Computed values

When intermetallic TiGa2 (P6/mmm) is calculated with DFT-r2SCAN, the heat of formation is -0.3 eV per atom. In experiments on Pt3Sn (Pm-3m), the formation enthalpy is -200 kJ/mol (give or take 0.022, at 298 K, by direct calorimetry). When L12 Pt3Sn (Pm-3m) is calculated with PET-OMat-S (machine-learned potential), the heat of formation is -0.4 eV per atom.